compound  space group  functional  remark  result  measured
RhSe2  Fd-3m  r²SCAN+rVV10  -  enthalpy of formation -0.39 eV atom⁻¹  -
Bi2O3  R3  DFT (r2SCAN)  -  modulus of rigidity (G) 13 GPa; Young's modulus 32 GPa  Bi2O3 (β (tetragonal)): Young's modulus 90 GPa (490 nm film on fused quartz, (021) oriented, nanoindentation)
NdTiTe3  Pnma  HSE06+D3  -  enthalpy of formation -1.32 eV atom⁻¹  -
Sc4CS5  P-1  DFT (r2SCAN)  -  D_calc 2.95 g cm⁻³; energy above the lowest-energy combination of other phases 104 meV/atom; atomisation energy per atom 5.72 eV atom⁻¹  -
MgMn4AlB4  Pmmm  DFT (r2SCAN)  -  modulus of rigidity (G) 117 GPa; Young's modulus 262 GPa  -
BrF  Cmc21  r²SCAN+rVV10  -  enthalpy of formation -0.47 eV atom⁻¹  -
Gd2Mg2O5  P-1  DFT (r2SCAN)  -  computed band-gap energy 4.08 eV  -
Ca5Bi6NiO12Cl6  Amm2  hybrid DFT (HSE06)  -  computed minimum direct band gap 3.77 eV  -
ZrTcO4  I4_1md  DFT (r2SCAN)  -  computed band-gap energy 1.04 eV  -
Y4C7  P2_1/c  the learned potential PET-MAD, at its own relaxed structure and not DFT's  -  MLIP-relaxed volume 14.46 Å³/atom; formation energy from a machine learning potential at its own optimized geometries -0.451 eV atom⁻¹; machine-learned force field energy above the hull of competing phases at MLFF-optimised geometries -34 meV/atom  -
Sr3TaO5  Cm  DFT (r2SCAN)  -  D_calc 6.11 g cm⁻³; energy above the lowest-energy combination of other phases 97 meV/atom; atomisation energy per atom 6.08 eV atom⁻¹  -
CrGa4Ge  C2/m  DFT (r2SCAN)  -  highest magnetic moment on any atom 1.50 μB; energy advantage of parallel spin alignment over the best alternative arrangement -14 meV per magnetic atom  -
RhSiSe3Cl  Cmc2_1  r²SCAN+rVV10  -  total magnetic moment per atom 0.00 μB per atom  -
YNb3O6  C2/m  DFT (r2SCAN)  -  average volume per atom 12.9 Å³/atom  -
Mn2O(PO4)  C2/c  hybrid DFT (HSE06)  -  average volume per atom 11.5 Å³/atom  -
marcasite-type FeSe2  Pnnm  DFT (PBEsol)  -  enthalpy of formation -0.46 eV atom⁻¹  formation enthalpy -0.3755 eV/atom (powder, 298.15 K, assessed thermochemical data)
Mo2O5  P-1  hybrid DFT (HSE06)  -  computed minimum direct band gap 1.51 eV; D_calc 4.02 g cm⁻³  -
Cr3Mn2  P-42_1m  r²SCAN+rVV10  -  enthalpy of formation 0.15 eV atom⁻¹  -
CuFeCrO3  P2_1/m  r²SCAN+U  -  D_calc 5.56 g cm⁻³; energy above the lowest-energy combination of other phases 79 meV/atom  -
InZr2SiN5  P21/c  DFT (r2SCAN)  -  total magnetic moment per atom 0.00 μB per atom  -
CsPtAg  P4_2/mmc  DFT (r2SCAN)  the magnetic order is undecided  total magnetic moment per atom 0.11 μB per atom  -
KMnO4  Pnna  hybrid DFT (HSE06)  -  computed band-gap energy 3.51 eV  -
MgGa2SiAs4  I-42m  DD-RSH-CAM with spin-orbit coupling  -  computed difference between the lowest direct and fundamental band gaps (E_dir − E_g) in DD-RSH-CAM 0.00 eV  -
RaAgSb  P6_3/mmc  r²SCAN+rVV10  -  incompressibility 44 GPa  -